Computed values

Q: What does r2SCAN+DMFT at 600 K with no U on the anions give for Sr(VO)2(PO4)2 [Fdd2]?
A: The E(α = 5 μm⁻¹) in DMFT (insulator) is 3.7 eV, the DMFT solar absorptance of a 200 nm film is 7.6 %, the α_DMFT(λ = 633 nm) is 0.5 per μm, the R(633 nm) from DMFT is 11 % and the paramagnetic band gap in the DMFT optical calculation is 1.2 eV.

Q: What does r2SCAN+DMFT at 600 K with no U on the anions give for kagome-staircase Ni3V2O8?
A: The E(α = 5 μm⁻¹) in DMFT (insulator) is 2.9 eV, the solar-weighted absorptance of the 200-nm-thick insulator film from dynamical mean-field theory is 10 %, the α_DMFT(λ = 5000 nm) is 0.0 per μm, the R(5000 nm) from DMFT is 15 % and the paramagnetic gap from the DMFT optics calculation is 2.6 eV.
In experiments on it, the band gap is 2.35 eV (Kagome staircase, commensurate antiferromagnetic state, single crystal, 1.6 K, optical absorption).

Task: estimate the PBEsol+DMFT at 600 K with no U on the anions result for FeTi2O2(PO4)2 [P2_1/c].
Answer: E(α = 5 μm⁻¹) in DMFT (insulator) 2.7 eV, α_DMFT(λ = 633 nm) 2.0 per μm, R(633 nm) from DMFT 14 %, paramagnetic band gap in the DMFT optical calculation 1.5 eV and solar-weighted absorptance of the 200-nm-thick insulator film from dynamical mean-field theory 25 %

Task: estimate the PBEsol+DMFT at 600 K with no U on the anions result for alpha-Mn3O4.
Answer: E(α = 5 μm⁻¹) in DMFT (insulator) 2.7 eV, α_DMFT(λ = 633 nm) 3.3 per μm, R(633 nm) from DMFT 15 %, paramagnetic band gap in the DMFT optical calculation 1.6 eV and DMFT solar absorptance of a 200 nm film 30.9 %

Q: What does PBEsol+DMFT at 600 K with no U on the anions give for Co2P2O7 [P2_1/c]?
A: The E(α = 5 μm⁻¹) in DMFT (insulator) is 5.7 eV, the α_DMFT(λ = 633 nm) is 0.0 per μm, the R(633 nm) from DMFT is 8 %, the paramagnetic band gap in the DMFT optical calculation is 3.8 eV and the solar-weighted absorptance of the 200-nm-thick insulator film from dynamical mean-field theory is 0.00 %.

Task: estimate the PBEsol+DMFT at 600 K with no U on the anions result for olivine MgMnSiO4.
Answer: E(α = 5 μm⁻¹) in DMFT (insulator) 5.4 eV, α_DMFT(λ = 633 nm) 0.0 per μm, R(633 nm) from DMFT 8 %, paramagnetic band gap in the DMFT optical calculation 2.9 eV and DMFT solar absorptance of a 200 nm film 0.3 %

Q: What does r2SCAN+DMFT at 600 K with no U on the anions give for trirutile Ta2VO6?
A: The E(α = 5 μm⁻¹) in DMFT (insulator) is 2.4 eV, the solar-weighted absorptance of the 200-nm-thick insulator film from dynamical mean-field theory is 23 %, the α_DMFT(λ = 633 nm) is 0.0 per μm, the R(633 nm) from DMFT is 18 % and the paramagnetic band gap in the DMFT optical calculation is 2.0 eV.

Task: estimate the PBEsol+DMFT at 600 K with no U on the anions result for BiMg2FeO6 (bismuth magnesium iron oxide) [R3].
Answer: E(α = 5 μm⁻¹) in DMFT (insulator) 1.3 eV, α_DMFT(λ = 633 nm) 9.4 per μm, R(633 nm) from DMFT 16 %, paramagnetic band gap in the DMFT optical calculation 0.6 eV and solar-weighted absorptance of the 200-nm-thick insulator film from dynamical mean-field theory 71 %